Simulation summary

In5GaSe5S (space group P3m1) (+1.5% uniaxial strain along [1-100]) was studied in PBE+D3(BJ), where its average volume per atom equals 28.2 Å3/atom.

Pb4 S1 Se1 Te2 (space group P2/m) was studied in DFT-LDA, where its average volume per atom equals 28.8 Å3/atom.

wurtzite InAs (space group P63mc) was studied in GFN1-xTB (tight binding), where its average volume per atom equals 28.1 Å3/atom. Experimentally, InAs (F-43m) has a volume of 27.79 Å³/atom (diffraction).

Mg1 Ni4 Si1 (space group P-6m2) (at 10 GPa) was studied in PET-MAD-S 1.6 (machine-learned potential), where its average volume per atom equals 10.7 Å3/atom.

cubic perovskite BaZrO3 was studied in AM05, where its average volume per atom equals 14.7 Å3/atom. Experimentally, it has a volume of 14.73 Å³/atom (diffraction).

CuAu-I-type GaAs0.5Sb0.5 was studied in DFT-LDA, where its average volume per atom equals 25.0 Å3/atom.

Within GGA-PBEsol, CuZnS2 (space group P3m1) is found to have an average volume per atom of 18.0 Å3/atom.

Within SevenNet-l3i5+D3(BJ) (machine-learned potential), ordered Sc0.625Al0.375N (space group R-3m) (-4.5% uniaxial strain along [1-100]) is found to have an average volume per atom of 9.8 Å3/atom.

SnSSe (space group C2/m) (+2% uniaxial strain along [010]) was studied in PET-OMat-S+D3(BJ) (machine-learned potential), where its average volume per atom equals 24.5 Å3/atom.

Within PET-OMat-S (machine-learned potential), BiP6 (space group C2/m) (+1% uniaxial strain along [001]) is found to have an average volume per atom of 20.1 Å3/atom.

Cr2MnSb3 (space group P-3m1) (+0.5% biaxial strain in the (0001) plane) was studied in SevenNet-l3i5 (machine-learned potential), where its average volume per atom equals 20.4 Å3/atom.

Li2 S7 Sr1 Ta2 (space group I4/mmm) (at 4 GPa) was studied in PET-OMAD-S (machine-learned potential), where its average volume per atom equals 18.2 Å3/atom.